Calculations on phosphorus substituting for nitrogen (PN) in Ti2MoCN2 in P-6m2 (site fraction 1/8) with GGA-PBE yield a density of electronic states g(E) within roughly 0.4 eV on either side of the Fermi level of 0.566 states/eV per atom.
With GGA-PBEsol, we obtain for a neutral Fe vacancy in Fe4Co3Pd in Im-3m (32-atom cell) a density of electronic states g(E) within roughly 0.4 eV on either side of the Fermi level of 0.779 states/eV per atom, a spin polarization around the Fermi energy of -58.88 %, a net spin magnetic moment per cell of 63.95 μB and a maximum spin magnetic moment on a single atom of 2.811 μB.
Calculations on a (10-10) film of Sr (about 11 Å thick, with Pb for the outermost Sr) with GGA-PBEsol (remark: doubtful: the average over energy may be far from the value at the Fermi level itself, and can even change the other way) yield a density of electronic states g(E) within roughly 0.2 eV on either side of the Fermi level of 1.128 states/eV per atom.
With r²SCAN+D3(BJ), we obtain for phosphorus substituting for tellurium (PTe) (site 4 of 4) in ordered W0.5Mo0.5Te2 in P21/m (dopant: P, 6.25%) a density of electronic states g(E) within roughly 0.4 eV on either side of the Fermi level of 0.281 states/eV per atom.
In experiments on TiO2 (rutile, P42/mnm), the mean surface energy is 2.2 J/m² (calorimetry). With GGA-PBEsol, we obtain for the rutile titanium dioxide(100) surface in P42/mnm (11.5-Å-thick slab) a surface formation energy of 0.84 J m-2.
Calculations on a two-dimensional structure of ordered SnPtS3.5Se0.5 in Cm (layer number N = 1) with PBE+D3(BJ) (remark: doubtful) yield a valence band maximum below the vacuum level of 6.29 eV.
With GGA-PBE, we obtain for a film with its surfaces parallel to the (110) planes of palladium (Pd) (≈8-Å-thick layer) an a-axis lattice constant of 2.789 Å, a lattice parameter b of 3.944 Å, an avg. NN distance rNN of 2.712 Å and a vertical height h between the lowest and highest atoms of 6.784 Å.
When In2O3 (Ia-3) is measured, the electron affinity is 4.3 eV. Calculations on the corundum-type indium oxide(0001) surface in R-3c (9.6-Å-thick slab) with DFT-LDA yield an electron affinity (EA) of 5.23 eV.
With PBE+D3(BJ), we obtain for a two-dimensional structure of SnHgSe2 in Cm (layer number N = 1) an effective mass of electrons of 0.38 m_0.
Calculations on a two-dimensional structure of GeSSe in P3m1 (layer number N = 1) with PBE+D3(BJ) (remark: doubtful) yield an electron affinity (EA) of 5.48 eV.
In the lab, bulk PbI2 (hexagonal, P-3m1) shows a band gap of 2.3 eV (300 K, direct). Calculations on a two-dimensional structure of 2H-lead iodide (4 layers thick) with PBE+D3(BJ) yield a theoretical smallest direct gap of 2.275 eV.
As measured, ZrB2 (P6/mmm) has a formation enthalpy of -323 kJ/mol (298 K). With RPBE, we obtain for AlB2-type zirconium diboride (remark: doubtful: it includes the strain energy of another functional's geometry) a formation energy of -1.02 eV atom⁻¹.
With optB88-vdW, we obtain for the (11-20) surface plane of cesium hexafluoroantimonate (CsSbF6) in R-3 (7.6-Å-thick slab) an electron affinity (EA) of 5.18 eV.
With vdW-DF-cx, we obtain for a sheet of SnGeSe2 in P21/m (1 layer) a theoretical smallest direct gap of 1.261 eV.
With GGA-PBE, we obtain for the LiAg2Br3(100) surface in Cmmm (8.4-Å-thick slab) an electron affinity (EA) of 4.00 eV.
With GGA-PBEsol, we obtain for cadmium substituting for thallium (CdTl) in KTlCr2F6 in Fm-3m (site fraction 1/4) an a-axis lattice constant of 8.246 Å, an average nearest-neighbor distance at the 12-coordinate dopant site of 3.030 Å and a change in cell volume per atom of -1.445 %.
With optB88-vdW, we obtain for a sheet of GeSb2Se4 in R3m (2 layers) a theoretical E_gap of 0.00 eV.
With MACE-MPA-0 (machine-learned potential), we obtain for BaPbZr2O6 in Pmm2 a mean atomic volume of 15.3 Å3/atom.
Calculations on the ordered LuAl0.5Ga0.5B4(010) surface in Amm2 (9.2-Å-thick slab) with r²SCAN yield a density of electronic states g(E) within roughly 0.2 eV on either side of the Fermi level of 0.328 states/eV per atom.
Experiment gives Sr2NiWO6 (I4/m) a = 5.564, c = 7.902 Å (292 K, powder XRD). Experiment gives Sr2NiWO6 (tetragonal double perovskite, I4/m) a density of 6.97 g/cm³ (powder, nanostructure, 292 K, X-ray density, nanocrystalline, 49 nm crystallites, XRD Rietveld refinement). Calculations on strontium nickel tungstate (Sr2NiWO6) in I4/m with GGA-PBE (remark: not the ground state) yield an a-axis lattice constant of 5.589 Å, a c-axis lattice parameter of 8.013 Å, a ρ of 6.817 g/cm3, an avg. NN distance rNN of 2.082 Å and a separation of the closest pair of atoms of 1.932 Å.
Calculations on a two-dimensional structure of ordered AlTe0.25Se0.25S0.5 with GGA-PBEsol (remark: doubtful) yield an electron affinity (EA) of 3.98 eV.
With r²SCAN, we obtain for a neutral vacant carbon site (VC) (next to 2 Nb and 4 Ta) in TaNbCN in Pmm2 (32-atom host supercell) a mean outward displacement of first-shell atoms from the defect site of 0.045 Å and a maximum change in position of a host atom of 0.051 Å.
When ZnO (wurtzite, P63mc) is measured, the band gap is 3.37 eV (bulk). With HSE06@PBE, we obtain for B1 zinc oxide a theoretical E_gap of 2.44 eV.
With r²SCAN, we obtain for the (0001) surface of Cu3Sn in P63/mmc (8.4 Å film) a density of electronic states g(E) within roughly 0.2 eV on either side of the Fermi level of 0.269 states/eV per atom.